With r2SCAN+D3(BJ), we obtain for a 2D slab of Sb$_{2}$SSe$_{2}$ an ionization potential of 5.56 eV.

Calculations on Y$_{10}$BC (P2/m, #10) ((1+1) SL) with MACE-MPA-0 (machine-learned potential) yield a G$_{VRH}$ of 22.84 GPa, a Hill Young's modulus E$_{H}$ of 58.58 GPa, a Poisson's ratio from the Hill-averaged bulk and shear moduli of 0.282, a polycrystalline longitudinal sound velocity of 4.111 km s⁻¹, a speed of sound (shear waves, polycrystal) of 2.263 km s⁻¹ and a Θ$_{D}$ (elastic) of 246.4 K.

With RPA@r2SCAN, we obtain for ZrNi (P2$_{1}$/m, #11) (remark: doubtful: it includes the strain energy of another functional's geometry) an E$_{f}$ of -0.42 eV atom⁻¹. Experiment gives ZrNi (Cmcm) a formation enthalpy of -101 kJ/mol (give or take 0.016, by direct synthesis calorimetry).

Calculations on PdNbTa (P4/nbm, #125) ((2+2) SL) with r2SCAN meta-GGA yield a reflectivity R(λ = 589 nm) of 61.80 %, a 589 nm refractive index of 3.112, an extinction coefficient k at 589 nm of 3.960, a 193 nm refractive index of 1.357 and an extinction coefficient k at 193 nm of 2.180.

With vdW-DF3-opt2, we obtain for PtPdV (Pmmn, #59) ((2+2) SL) a volume of 14.3 Å³ per atom.

With MACE-MPA-0 (machine-learned potential), we obtain for PtNiCo$_{2}$Hf$_{4}$ (P$\bar{1}$, #2) ((2+2) SL) a bulk modulus K of 147 GPa.

With HSE06 hybrid DFT, we obtain for InCdZr$_{6}$ (Pm$\bar{3}$, #200) ((1+1) SL) (remark: doubtful: the average over energy may be far from the value at the Fermi level itself, and can even change the other way) an electronic DOS in a window of about ±0.4 eV centered on the Fermi energy of 0.626 states/eV per atom.

With LAK, we obtain for AlInSc$_{2}$N$_{4}$ (Pm, #6) a median optical excitation energy of 6.559 eV.